DFT results

We ran DFT-r2SCAN on Hf₅VC₄ [P3̄m1] (remark: doubtful: the k-mesh, or the interpolation on it, may be too coarse) and found that its electronic DOS in a window of about ±0.2 eV centered on the Fermi energy is 0.314 states/eV per atom.
When TiSnSe₄ [P3m1] is calculated with PBE+D3(BJ), the average volume per atom is 24 A^3/atom.
We ran PET-OMAD-S (machine-learned potential) on Hf2ZrTiO8 [C222] (+2.4% biaxial strain in the (001) plane) and found that its average volume per atom is 14 A^3/atom.
When FePt2Ni [Cmmm] is calculated with DFT (LDA), the average volume per atom is 13 A^3/atom.
When SnGe₄Si [Imm2] (-1% biaxial strain parallel to (001)) is calculated with SevenNet-l3i5 (machine-learned potential), the average volume per atom is 25 A^3/atom.
In experiments on unstrained GaP0.5As0.5 (alloy, F-43m), the band gap is 2.05 eV. We ran AM05 on Ga₂PAs [P4̄m2] (using the In₂PAs cell parameters) and found that its computed VBM–CBM gap is 0.0 eV.
When tantalum pentoxide (Ta₂O₅) [Cmmm] (7.5 GPa) is calculated with DFT-PBEsol, the first-shell O bond distance (max.) is 2.173 angstrom and the relative volume variation is -3.018 %.
We ran AM05 on ZrSnS₄ [P4̄m2] (remark: doubtful) and found that its electronic DOS in a window of about ±0.2 eV centered on the Fermi energy is 0.113 states/eV per atom.
When WSi [P6̄m2] is calculated with DFT-PBEsol, the lowest q = 0 optical phonon frequency ν_opt (minus sign if imaginary) is 330.6 cm⁻¹.
When La3Si2N3O4 [Immm] is calculated with vdW-DF-cx, the electron band mass is 0.48 m0.
We ran PET-MAD-S 1.6+D3(BJ) (machine-learned potential) on rhombohedral molybdenum disulfide (-1% biaxial strain parallel to (0001)) and found that its elastic strain energy is 3.486 meV/atom and its mean in-plane stress σ∥ (positive = tensile) is -3.177 GPa.
When Mg₃Zn₅O₈ [Cm] is calculated with DFT-PBEsol, the distance from zinc to the closest atom in its first coordination shell is 1.964 angstrom and the first-shell Zn bond distance (max.) is 1.994 angstrom.
When SnGe₂SiO₈ [Imm2] (12 GPa) is calculated with DFT-r2SCAN, the directionally averaged hole effective mass (harmonic mean) is 1.280 m0.
In experiments on SiC (phase not stated), the shear modulus is 174 GPa and the Young's modulus is 480 GPa (whisker). We ran GFN1-xTB (tight binding) on silicon carbide (SiC) [R3̄m] and found that its Voigt–Reuss–Hill shear modulus is 124.9 GPa, its Hill-averaged Young's modulus is 309.2 GPa, its elastic stiffness constant C11 is 381.8 GPa, its elastic stiffness constant C12 is 105.6 GPa and its elastic stiffness constant C13 is 84.96 GPa.
We ran SevenNet-l3i5 (machine-learned potential) on ScIn2GaO6 [R3] (+1.5% biaxial strain in the (10-10) plane) and found that its elastic strain energy is 4.078 meV/atom and its mean in-plane stress σ∥ (positive = tensile) is 3.557 GPa.
When K2Hg3Ge2S8 (C2) is measured, the band gap is 2.7 eV (monoclinic). We ran HSE06@PBE on K₂Hg₃Ge₂S₈ [C2] and found that its computed VBM–CBM gap is 2.4 eV.
When BiSbS₃ [C2] is calculated with r²SCAN+D4, the average volume per atom is 26 A^3/atom.
We ran DFT-PBEsol on TiTa2NbO8 [Immm] (at 6 GPa) and found that its electronic DOS in a window of about ±0.4 eV centered on the Fermi energy is 0.506 states/eV per atom.
When Ga₃AlN₄ [Pm] is calculated with DFT-PBEsol, the average volume per atom is 11 A^3/atom.
We ran DFT-PBE on Sm₆CoNiSn [Immm] and found that its formation energy is -0.3 eV per atom.
When Mg2HfTiO6 [Fm-3m] is calculated with TPSS (remark: doubtful), the directionally averaged hole effective mass (harmonic mean) is 1.493 m0.
When Al5BN6 [P3m1] (at 10 GPa) is calculated with PBE0@PBE, the computed VBM–CBM gap is 6.7 eV.
We ran DFT-PBE on KSbO₂S [P4mm] (under +4.5% shear between [001] and [110]) and found that its elastic strain energy is 3.002 meV/atom and its tangential stress is 1.082 GPa.
When Pd₂Ge [P6₃/mmc] is calculated with PW91, the computed VBM–CBM gap is 0.0 eV.
When YNbO4 (monoclinic fergusonite, C2/c) at ambient pressure is measured, the band gap is 4.55 eV (powder, UV-vis diffuse reflectance). When yttrium niobate (YNbO₄) [Cmmm] (4.5 GPa) is calculated with DFT-PBE, the computed VBM–CBM gap is 2.4 eV.
We ran GFN1-xTB (tight binding) on Ti₄C₃N [Pm3̄m] and found that its Voigt–Reuss–Hill shear modulus is 136.7 GPa, its Hill-averaged Young's modulus is 350.0 GPa, its elastic stiffness constant C11 is 450.5 GPa, its elastic stiffness constant C12 is 173.0 GPa and its elastic stiffness constant C44 is 135.3 GPa.
We ran CHGNet 0.3.0 (machine-learned potential) on Nb₃ZrCN₃ [Pm] (-2.4% biaxial strain parallel to (001)) and found that its elastic strain energy is 13.24 meV/atom and its mean in-plane stress σ∥ (positive = tensile) is -7.864 GPa.
We ran SevenNet-l3i5 (machine-learned potential) on Sn₂GeSiO₈ [Pmmm] and found that its formation energy is -1.8 eV per atom.
When Hf₂ZrMoO₈ [Pmm2] is calculated with PET-OMat-S (machine-learned potential), the Voigt–Reuss–Hill shear modulus is 88.68 GPa, the Hill-averaged Young's modulus is 227.5 GPa, the VRH Poisson's ratio is 0.283, the vL (polycrystal) is 5.897 km/s, the transverse wave speed cT in a polycrystalline solid is 3.245 km/s and the Debye temperature ΘD from the average sound velocity is 483.5 K.
We ran DFT-r2SCAN on TaPt₂Si₃ [Pmc2₁] and found that its electronic DOS in a window of about ±0.4 eV centered on the Fermi energy is 0.281 states/eV per atom.
As measured, WO3 (P21/c) has a volume of 13.22 Å³/atom (diffraction). We ran DFT-r2SCAN on tungsten trioxide (WO₃) [P4̄2₁m] and found that its average volume per atom is 14 A^3/atom.
When Cs₂SiCl₂F₄ [I4/mmm] (-1% biaxial strain parallel to (110)) is calculated with HSE06@PBE, the computed VBM–CBM gap is 7.0 eV.